[HSE06@PBE] tetragonal SnO2 (tin dioxide) in #122, (1 1 0)-oriented surface, 10.3 Å thick: calculated band gap = 3.1 eV; vs observed: bulk SnO2 (tetragonal): band gap 3.6 eV (bulk value)
[rSCAN] vacancy-ordered double perovskite rubidium hexachlorostannate in #225: calculated band gap = 3.0 eV; vs observed: optical gap 4.42 eV (powder, diffuse reflectance)
[HSE03] trigonal Tl4V2O7 (thallium pyrovanadate) in #164, (10-10)-oriented surface, 15.8 Å thick: calculated band gap = 3.4 eV
[PBE0@PBE] Ge4Te3S, two-dimensional (2D) nanosheet: calculated band gap = 1.9 eV
[GFN1-xTB (tight binding)] monoclinic B6N3AsP2 in #8: calculated band gap = 1.5 eV
[HSEsol] (11-20) rhombohedral Al2PAs surface in #160, 7.9 Å thick: calculated band gap = 1.9 eV
[PBE+D3(BJ)] (1 0 0) orthorhombic CaAg surface in #63, 8.2 Å thick: calculated band gap = 0.0 eV
[HSE06@PBE] zinc-blende CdTe in F-43m: calculated band gap = 1.5 eV; vs observed: band gap 1.47 eV (direct)
[HSE] CuPt-ordered InAlP2 in #160: calculated band gap = 2.1 eV; vs observed: Al0.5In0.5P (alloy, F-43m): smallest direct gap 2.61 eV (film, 6e+17 carriers per cm³, p-type cladding layer in laser structure, photoreflectance)
[GW (G₀W₀@PBE)] rhombohedral ScInAl2O6 in #146: calculated band gap = 5.3 eV
[PBE0@PBE] monoclinic Al6As2PSb3 in #8: calculated band gap = 1.8 eV
[GGA-PBEsol] orthorhombic SrCaZnN2 in #63: calculated band gap = 0.8 eV
[rev-vdW-DF2] TiSe in P63/mmc: calculated band gap = 0.0 eV
[LDA] (0 0 1) B1 lithium bromide surface, 8.1 Å thick: calculated band gap = 4.9 eV; vs observed: bulk LiBr (NaCl structure, Fm-3m): band gap 7.95 eV
[HSE] (11-20) trigonal Cd2STe surface in #156, 8.6 Å thick: calculated band gap = 2.5 eV
[LDA] hexagonal BN (boron nitride) in #187, two-dimensional (2D) nanosheet, 3 layers thick: calculated band gap = 4.3 eV; vs observed: BN (P-6m2): optical gap 5.83 eV (film, 1 layer, UV-vis absorption)
[LDA] (0 0 1) oP10-iron tetraboride surface, 7.5 Å thick (remark: doubtful): calculated band gap = 0.0 eV; vs observed: bulk FeB4 (Pnnm): band gap 0 eV (a metal, no gap)
[r²SCAN] rhombohedral MoAsF in #160, two-dimensional (2D) nanosheet, 2 layers thick: calculated band gap = 0.9 eV
[GGA-PBE] orthorhombic ScAlPb4Nb2O12 in #38: calculated band gap = 2.4 eV
[HSE06@PBE] (10-10) w-aluminum nitride surface, 10.9 Å thick: calculated band gap = 3.9 eV; vs observed: bulk AlN (wurtzite, P63mc): band gap 6.2 eV (300 K, direct)
[HSEsol] (11-20) 2H delafossite copper gallium oxide surface, 7.4 Å thick: calculated band gap = 2.1 eV; vs observed: bulk CuGaO2 (delafossite): optical gap 3.6 eV (direct absorption edge)
[MS2] rhombohedral Si2GeSn in #160: calculated band gap = 0.4 eV
[HSE06@PBE] monoclinic Ga3SeS2 in #12: calculated band gap = 2.0 eV
[HSE06@PBE] (0 1 0) monoclinic Sn2STe surface in #8, 8.5 Å thick: calculated band gap = 1.1 eV
[r²SCAN] (11-20) rhombohedral WMoN surface in #160, 7.2 Å thick: calculated band gap = 0.0 eV
[GGA-PBEsol] monoclinic Ni2CuAu5 in #10: calculated band gap = 0.0 eV
[HSE06@PBE] (0 0 1) orthorhombic AgTaS3 surface in #62, 6.1 Å thick: calculated band gap = 1.6 eV
[r²SCAN] Hf2Ni3Si4 in Cmce, (110) surface, 4.8 Å film: calculated band gap = 0.0 eV
[GGA-PBEsol] (1 1 0) tetragonal W2Ni surface in #139, 9.0 Å thick: calculated band gap = 0.0 eV
[HSEsol] trigonal Te2MoO9 in #164: calculated band gap = 1.5 eV
[HSE06@PBE] MgHgS2 in R3m: calculated band gap = 1.6 eV
[GGA-PBE] trigonal In3AlGa2N6 in #157: calculated band gap = 0.5 eV